CuIrTa2 [I4/mmm] | SevenNet-0 (machine-learned potential) | elastic constant C11 212.7 GPa | elastic constant C12 155.0 GPa | elastic constant C13 192.8 GPa | elastic constant C33 271.6 GPa | elastic constant C44 63.41 GPa
rock-salt LiCl [Fm-3m], (001)-plane biaxial strain: +3.6% | GGA-PBEsol | electron effective mass 0.46 m_e
MgGeN2 [P3m1] | AM05 | volume 12.3 Å³/atom
marcasite-type RuP2 [Pnnm] | WC (remark: doubtful) | hole mass (harmonic mean over directions) 0.257 m_e
ScAlN2 [P-4m2], on the lattice of GaAlN2 | DFT-LDA | calculated band gap 1.77 eV
ordered Cd0.5Zn0.5Se [P3m1] | DFT-LDA | volume 24.2 Å³/atom
AlSc2C2 [I4/mmm] | GGA-PBEsol | lowest optical phonon at the zone centre (negative if imaginary) 182.8 cm⁻¹
Zn2MgO3 [I-4m2] | HSE06@PBE | calculated smallest direct gap 3.235 eV [experiment: Zn2MgO3 (alloy, P63mc): band gap 3.99 eV (film, optical transmission)]